With DFT (LDA), we obtain for a neutral missing sulfur atom (v(S)) in AsS (arsenic(II) sulfide) (C2/m) (simulation box of 36 atoms) a density of states within about 0.4 eV of the Fermi energy of 0.186 states/eV per atom.
With rSCAN, we obtain for iron-site chromium (Cr(Fe)) (next to 4 Fe, 4 Mn and 4 Ni) in Ni2Fe2Mn (P4/mmm) (25% Cr substitution) (remark: doubtful) a density of states within about 0.4 eV of the Fermi energy of 0.777 states/eV per atom, a spin polarization around the Fermi energy of -36.18 %, a net spin magnetisation per cell of 16.79 μB and a maximum atom-resolved spin moment of 3.620 μB.
Calculations on In3Hf5 (P6_3/mcm) with SCAN yield a density of states within about 0.4 eV of the Fermi energy of 0.804 states/eV per atom.
Calculations on CuAsSe (Pnma) with DFT (LDA) yield a density of states within about 0.4 eV of the Fermi energy of 0.158 states/eV per atom.
With DFT-PBEsol, we obtain for Pb substituting for Ti in TiB (Pnma) (12.5% Pb) a density of states within about 0.4 eV of the Fermi energy of 0.493 states/eV per atom.
Calculations on Zn3CuSc3Si2 (P31m) with DFT-HSE06 yield a density of states within about 0.4 eV of the Fermi energy of 0.223 states/eV per atom.
Calculations on TiRh2Al8 (Immm) with DFT-PBEsol yield a density of states within about 0.4 eV of the Fermi energy of 0.362 states/eV per atom.
With DFT-PBEsol, we obtain for a neutral iron-on-scandium antisite (Fe(Sc)) in IrFe3Sc2 (R-3m) (simulation box of 24 atoms) a density of states within about 0.4 eV of the Fermi energy of 0.934 states/eV per atom, a spin polarization around the Fermi energy of -18.57 %, a net spin magnetisation per cell of 23.7 μB and a maximum atom-resolved spin moment of 2.891 μB.
With r2SCAN+SOC, we obtain for tellurium-site bromine (Br(Te)) in Bi4Pt3Te2 (P31m) (site fraction 1/6) a density of states within about 0.4 eV of the Fermi energy of 0.403 states/eV per atom.
With TM, we obtain for Au2PtIrBa6 (R3) a density of states within about 0.4 eV of the Fermi energy of 0.671 states/eV per atom.
Calculations on Cd substituting for Al (12-fold site) in Fe5Al8 (I-43m) (1 in 16) with DFT-HSE06 yield a density of states within about 0.4 eV of the Fermi energy of 0.285 states/eV per atom, a spin polarization around the Fermi energy of -6.97 %, a net spin magnetisation per cell of 23.58 μB and a maximum atom-resolved spin moment of 2.935 μB.
Calculations on the neutral copper interstitial (Cu(i)) in W3TaS7Se (Pm) (simulation box of 24 atoms) with BEEF-vdW yield a density of states within about 0.4 eV of the Fermi energy of 0.138 states/eV per atom.
Calculations on Al substituting for Ge in ZnGeAs2 (P-4m2) (1 in 8) with DFT (LDA) yield a density of states within about 0.4 eV of the Fermi energy of 0.224 states/eV per atom.
Calculations on cobalt-site iron (Fe(Co)) in Ga2Co (Fddd) (site fraction 1/12) with DFT-PBEsol yield a density of states within about 0.4 eV of the Fermi energy of 0.648 states/eV per atom, a spin polarization around the Fermi energy of -7.89 %, a net spin magnetisation per cell of 2.64 μB and a maximum atom-resolved spin moment of 1.677 μB.
With HISS, we obtain for Sc3N2 (P-3m1) a density of states within about 0.4 eV of the Fermi energy of 0.306 states/eV per atom.
With DFT-r2SCAN, we obtain for tantalum-site zirconium (Zr(Ta)) (site 1 of 2) in RhTa (Pmma) (site fraction 1/12) a density of states within about 0.4 eV of the Fermi energy of 0.805 states/eV per atom.
With optB88-vdW, we obtain for a neutral tantalum interstitial (Ta(i)) in Mo3TaS7Te (P3m1) (simulation box of 36 atoms) a density of states within about 0.4 eV of the Fermi energy of 0.240 states/eV per atom.
Calculations on Pd9Zr2Mg (P4/mmm) with r2SCAN-L yield a density of states within about 0.4 eV of the Fermi energy of 0.498 states/eV per atom.
Calculations on selenium-site chlorine (Cl(Se)) (next to 3 Pd) in Pd2PtTe4Se2 (Cm) (site fraction 1/6) with HSEsol (remark: doubtful: the average over energy may be far from the value at the Fermi level itself, and can even change the other way) yield a density of states within about 0.4 eV of the Fermi energy of 0.273 states/eV per atom.
Calculations on gallium-site tin (Sn(Ga)) in Ga2Au (I4/mmm) (biaxial ε_∥ = -1% on (001), doping level 1/16) with DFT-PBEsol yield a density of states within about 0.4 eV of the Fermi energy of 0.287 states/eV per atom.
With DFT-HSE06, we obtain for Cu4Y (Fmmm) a density of states within about 0.4 eV of the Fermi energy of 0.371 states/eV per atom.
With DFT-PBEsol, we obtain for a neutral Ag vacancy (site 1 of 4) in Ag9Zn2Al (P4/mmm) (24-atom cell) (remark: doubtful) a density of states within about 0.4 eV of the Fermi energy of 0.272 states/eV per atom.
Calculations on ZnV7 (R-3m) with DFT-HSE06 yield a density of states within about 0.4 eV of the Fermi energy of 0.786 states/eV per atom.
Calculations on MoNbHf4C4N2 (C2) with DFT-r2SCAN yield a density of states within about 0.4 eV of the Fermi energy of 0.329 states/eV per atom and a ΔE_mix vs. Amm2 Hf4NbMoN6 and Amm2 Hf4NbMoC6 of -4.164 meV atom⁻¹.
With DFT-r2SCAN, we obtain for Pt4NiCo5 (Cmmm) a density of states within about 0.4 eV of the Fermi energy of 0.820 states/eV per atom, a spin polarization around the Fermi energy of -62.10 %, an arithmetic mean of the Voigt and Reuss shear moduli of 90.75 GPa, a Young's modulus (Voigt–Reuss–Hill average) of 239.8 GPa, a maximum atom-resolved spin moment of 2.152 μB and a Poisson's ratio ν_H in the Hill approximation of 0.321.
Calculations on a neutral missing cesium atom (v(Cs)) in AgCsF3 (Cmmm) (simulation box of 30 atoms) with r2SCAN+SOC yield a density of states within about 0.4 eV of the Fermi energy of 0.246 states/eV per atom.
Calculations on ZnPdNiLa2 (Cm) with HSE12 yield a density of states within about 0.4 eV of the Fermi energy of 0.498 states/eV per atom and a ΔE_mix vs. Immm La2Ni2Zn and Immm La2Pd2Zn of 5.701 meV atom⁻¹.
With DFT-PBEsol, we obtain for a neutral Pd vacancy in MgLaPd2 (R-3m) (64-atom cell) a density of states within about 0.4 eV of the Fermi energy of 0.480 states/eV per atom.
With r2SCAN-L, we obtain for Nb9Ta2 (C2/m) a density of states within about 0.4 eV of the Fermi energy of 1.435 states/eV per atom.
With DFT-HSE06, we obtain for a neutral missing antimony atom (v(Sb)) (4-fold site) in LaMgSb2 (P4/nmm) (simulation box of 32 atoms) a density of states within about 0.4 eV of the Fermi energy of 0.373 states/eV per atom.
Calculations on Mn3B4 (C2/m) with DFT-r2SCAN yield a density of states within about 0.4 eV of the Fermi energy of 0.303 states/eV per atom, a spin polarization around the Fermi energy of 3.43 % and a maximum atom-resolved spin moment of 2.526 μB. In the lab, Mn3B4 (Immm) shows an ordered moment of 2.92 μB (for Mn, the larger of two Mn sites' saturated moments, by neutron diffraction).
Calculations on CoRhRuMo (Pmm2) with DFT-r2SCAN yield a density of states within about 0.4 eV of the Fermi energy of 0.801 states/eV per atom.